As measured, RuGa (Pm-3m) has a formation enthalpy of -70.8 kJ/mol (give or take 0.024, by direct synthesis calorimetry). r2SCAN predicts that CsCl-type RuGa has an E_form of -0.33 eV/atom.

When TiBr4 (Pa-3) is measured, the formation enthalpy is -616.5 kJ/mol, or -1.278 eV/atom (powder, 298.15 K, calorimetry of the direct reaction of titanium with bromine). r2SCAN+D3 predicts that TiBr4 [Pa-3] has an E_form of -1.33 eV/atom.

BLYP gives BaGa4Se7 [No. 7] an E_form of -0.89 eV/atom.

Measurements on FeSiO3 (Pbca) find a formation enthalpy of -1195 kJ/mol, or -2.477 eV/atom (298.15 K, critical evaluation of calorimetric and phase-equilibrium data). revPBE+D3 gives orthoferrosilite (FeSiO3) (remark: D3 may have made this false; it relaxed far from the starting structure) an E_form of -2.00 eV/atom.

Measurements on Cu3Au (Pm-3m) find a formation enthalpy of -26.8 kJ/mol (L12). PBE predicts that L12 Cu3Au [Pm-3m] has an E_form of -0.04 eV/atom.

In experiments on UN (Fm-3m), the formation enthalpy is -294.8 kJ/mol, or -1.528 eV/atom (NaCl type, 298 K). PBE predicts that UN [No. 225] has an E_form of -1.31 eV/atom.

MS2 predicts that V2GeC MAX phase has an E_form of -0.53 eV/atom.

Experimentally, Y5Pb3 (P63/mcm) has a formation enthalpy of -535.2 kJ/mol (direct isoperibol calorimetry). r2SCAN+rVV10, corrected for spin-orbit coupling gives Y5Pb3 [No. 193] an E_form of -0.78 eV/atom.

revPBE+D3 gives UO [Fm-3m] an E_form of -2.11 eV/atom.

LDA predicts that CaZn2N2 [No. 164] has an E_form of -0.67 eV/atom.

When SrMoO4 (I41/a) is measured, the formation enthalpy is -1559 kJ/mol (tetragonal). vdW-DF3-opt2 predicts that scheelite-type SrMoO4 [No. 88] has an E_form of -2.75 eV/atom.

LAK gives CaSiN2 [Pbca] an E_form of -1.35 eV/atom.

r2SCAN+rVV10, corrected for spin-orbit coupling gives Sn4As3 [No. 166] an E_form of -0.08 eV/atom.

BEEF-vdW gives spinel CdIn2O4 [No. 227] an E_form of -1.46 eV/atom.

As measured, SrTiO3 (Pm-3m) has a formation enthalpy of -1672.4 kJ/mol (298 K). PET-OMATPES (a learned potential that was trained on r2SCAN), at its own relaxed structure and not DFT's gives tausonite (SrTiO3) an E_form of -3.43 eV/atom.

r2SCAN+rVV10 predicts that Heusler Rh2MnGe has an E_form of -0.60 eV/atom.

LDA predicts that LuCo3B2 [No. 191] has an E_form of -0.64 eV/atom.

r2SCAN0 gives KYbW2O8 [No. 15] an E_form of -2.70 eV/atom.

optB88-vdW gives AgBiP2S6 [No. 2] an E_form of -0.30 eV/atom.

LDA gives Ba6SbB3S12 [No. 14] an E_form of -1.49 eV/atom.

Experimentally, CrB2 (P6/mmm) has a formation enthalpy of -30 kcal/mol, or -0.434 eV/atom (298 K). r2SCAN gives AlB2-type CrB2 an E_form of -0.35 eV/atom.

PBE predicts that MnGa4 [No. 229] has an E_form of -0.17 eV/atom.

PET-OMATPES (a learned potential that was trained on r2SCAN), at its own relaxed structure and not DFT's predicts that La3Si2 [No. 127] has an E_form of -0.71 eV/atom.

When Nb5Si3 (I4/mcm) is measured, the formation enthalpy is -516.8 kJ/mol (powder, 298 K, direct synthesis calorimetry). PBE+D3 gives Nb5Si3 [No. 140] an E_form of -0.75 eV/atom.

As measured, La2S3 (Pnma) has a formation enthalpy of -1184.1 kJ/mol (rhomb, 298 K). PBE0 gives La2S3 [Pnma] an E_form of -2.47 eV/atom.

In the lab, TiS2 (P-3m1) shows a formation enthalpy of -407.1 kJ/mol, or -1.406 eV/atom (hexagonal, 298 K). revPBE predicts that 1T-TiS2 (remark: it relaxed far from the starting structure) has an E_form of -1.25 eV/atom.

vdW-DF-cx gives KAg2SbS3 [No. 2] an E_form of -0.46 eV/atom.

HSE06+D3 predicts that Ni2TiAl [Fm-3m] has an E_form of -0.68 eV/atom.

vdW-DF3-opt2 predicts that KInS2 [No. 15] has an E_form of -1.00 eV/atom.

Experiment gives CaC2 (I4/mmm) a formation enthalpy of -59.8 kJ/mol (C11, 298 K). PET-OMATPES (a learned potential that was trained on r2SCAN), at its own relaxed structure and not DFT's gives CaC2 [No. 139] an E_form of -0.14 eV/atom.

In experiments on LaRh (Cmcm), the formation enthalpy is -113 kJ/mol, or -0.584 eV/atom (298 K, high temperature calorimetry). HSE06+D3 predicts that LaRh [No. 63] has an E_form of -0.88 eV/atom.

RPBE predicts that BaLa2In2Se7 [Pbam] has an E_form of -1.38 eV/atom.